First-principles data

Compound, Space group, Case, expt., Method, Remark, Result
RbAgS (rubidium silver sulfide), No. 139, -, -, PW91, -, directionally averaged hole effective mass (harmonic mean) 1.409 m₀
La2CdGe, Amm2, on the lattice of La2CdSi, -, RPBE, -, calculated Eg 0.00 eV
ZnGeAs2, R3m, -, ZnGeAs2 (I-42d): volume = 22.40 Å³/atom (diffraction), SevenNet-0 (machine-learned potential), -, cell volume per atom 23.7 Å3/atom
Ti2NbTa2C5, R3m, -2.25% uniaxial strain along [0001], -, DFT-PBEsol, -, cell volume per atom 10.5 Å3/atom
PtCuAl intermetallic, No. 156, -, -, DFT-PBEsol, -, basal-plane ρλ 8.399 10⁻¹⁶ Ω m²; out-of-plane (c-axis) ρλ product 7.664 10⁻¹⁶ Ω m²
Ru2CoNiSi8, P4mm, -, -, DFT-PBE, -, ΔEf -0.35 eV atom⁻¹
Al3As2P, No. 156, -, -, DFT (LDA), -, effective mass of electrons 0.31 m₀
wurtzite BP, No. 186, ε_biax = -2% in the (0001) plane, "unstrained BP (sphalerite, F-43m): density = 2.97 g/cm³ (theoretical (X-ray) density)", DFT-PBE, -, length of lattice vector a 3.134 Å; cell parameter along the c axis 5.316 Å; ρ 3.068 g/cm^3; average nearest-neighbour interatomic distance 1.933 Å; shortest bond length from P to its first coordination sphere 1.933 Å; maximum first-shell bond length around phosphorus 1.978 Å
YGa5N6, Cm, -, -, DFT-PBEsol, -, calculated Eg 1.59 eV
AlB2Sb3, No. 187, -, -, DFT (LDA), -, ΔEf 0.54 eV atom⁻¹
MnFeNi6 intermetallic, No. 123, ε_biax = -1% in the (001) plane, -, MEAM (force field), -, E(ε) − E(0) 1.788 meV/atom; average in-plane stress (tensile positive) -2.580 GPa
Ga2NP, R3m, -, -, DFT-PBE, -, DOS near EF (about ±0.2 eV) 0.079 states/eV per atom
ferroelectric NNaO2, -, uniaxial strain ε = -0.8% along [010], -, DFT-PBEsol, -, E(ε) − E(0) 0.183 meV/atom; stress along the uniaxial loading direction (positive for tension) -0.425 GPa
CsLiSnN2, P-4m2, -, -, PET-OMat-S (machine-learned potential), -, cell volume per atom 19.8 Å3/atom
RuB2, Pmmn, +2.4% biaxial strain in the (001) plane, -, DFT (LDA), -, DOS near EF (about ±0.2 eV) 0.218 states/eV per atom
Cu, No. 227, -, "Cu (cubic, Fm-3m): density = 8.93 g/cm³ (298 K)", DFT (LDA), doubtful, ρ 9.088 g/cm^3; average nearest-neighbour interatomic distance 2.442 Å; length of lattice vector a 6.532 Å; average distance from the Cu site to its first coordination shell 2.554 Å
ordered Sc0.75In0.25N, No. 12, "C2/m configuration, 42% heteroatomic pairs", -, PBEsol0, -, calculated Eg 2.73 eV
PdAuAgBi intermetallic, No. 166, -, -, DFT (r2SCAN), -, cell volume per atom 19.3 Å3/atom
CuGaBr4 (copper gallium bromide), No. 10, -, -, r2SCAN+D3(BJ), doubtful: it includes the strain energy of another functional's geometry, ΔEf -0.84 eV atom⁻¹
KLaTiO4 (potassium lanthanum titanium oxide), No. 129, ε_biax = +1.6% in the (001) plane, "unstrained KLaTiO4 (P4/nmm): volume = 14.20 Å³/atom (298 K, diffraction)", DFT-PBEsol, -, cell volume per atom 14.2 Å3/atom
AlB5N6, No. 187, -, -, DFT (LDA), doubtful: it includes the strain energy of another functional's geometry, ΔEf -1.23 eV atom⁻¹
KScCd2F8 (potassium scandium cadmium fluoride), No. 8, -, -, MACE-MPA-0 (machine-learned potential), -, cell volume per atom 19.0 Å3/atom
δ-AlH3O3, -, -, -, PBE0@PBE, -, calculated smallest valence-to-conduction band gap at the same k-point 8.382 eV
ordered TiS1.5Se0.5, No. 156, -, -, DFT (LDA), without LO-TO splitting, ω_max(Γ) 402 1/cm